Simulation summary

Measurements on WS2 (R3m) find an electron affinity of 3.62 eV (film, 1 layer, inverse photoemission with UPS). HSE06 hybrid DFT gives a two-dimensional (2D) nanosheet of tungsten(IV) sulfide (P6_3/mmc) (3 layers thick) an EA of 3.8 eV.
r²SCAN+D3(BJ) gives a two-dimensional (2D) nanosheet of zirconium triselenide (P2_1/m) (2 layers thick) an EA of 4.9 eV.